| crystal | symmetry | case | measured | method | result |
|---|---|---|---|---|---|
| MgHfYAg | #99 | lattice fixed to that of MgHfZrAg | - | TM | theoretical band gap 0.00 eV |
| Pb<sub>4</sub>S<sub>3</sub>Te | #12 | uniaxial [100] strain of -0.75% | - | HSE | volume 28.3 Å³/atom |
| LaAuCu<sub>4</sub> | #216 | - | - | GGA-PBEsol | lowest optical phonon at the zone centre (negative if imaginary) 82.39 cm⁻¹ |
| TiCo6Al6 | Immm | -2% biaxial strain in the (001) plane | - | GGA-PBEsol | volume 12.2 Å³/atom |
| BaMoSe<sub>4</sub> | #88 | - | - | optPBE-vdW | formation energy -0.88 eV/atom |
| Mg<sub>2</sub>Ni<sub>2</sub>Si<sub>3</sub> | #12 | uniaxial [100] strain of -1% | - | GGA-PBEsol | volume 13.8 Å³/atom |
| CoPtGeSi<sub>3</sub> | #160 | - | - | r²SCAN | density of states within about 0.2 eV of the Fermi level 0.197 states/eV per atom; shear modulus (Hill average) 45.61 GPa; Young's modulus (Hill average) 125.1 GPa; elastic constant C11 234.1 GPa; elastic constant C12 106.8 GPa; elastic constant C13 145.2 GPa |
| 2H-WSSe | - | - | WSSe (P3m1): optical gap 1.84 eV (film, 1 layer, photoluminescence band centre) | HSE | theoretical band gap 0.00 eV |
| Fe<sub>6</sub>GaTl | #123 | -1.5% (001) biaxial strain | - | LDA | energy relative to the unstrained cell 2.604 meV/atom; mean in-plane stress, positive in tension -2.343 GPa |
| FeNi2Au | R-3m | - | - | PBEsol+DMFT | largest lasting moment of a d shell in the paramagnet 2.563 μB; largest instantaneous moment of a d shell 2.779 μB |
| Pt<sub>2</sub>PdFe<sub>3</sub> | #156 | - | - | SevenNet-l3i5 (machine-learned potential) | bulk modulus 127 GPa |
| Co<sub>2</sub>AlSi | #225 | spin polarisation off | - | HSEsol | density of states within about 0.4 eV of the Fermi level 0.630 states/eV per atom; energy relative to the ferromagnetic start 387.4 meV per Co atom |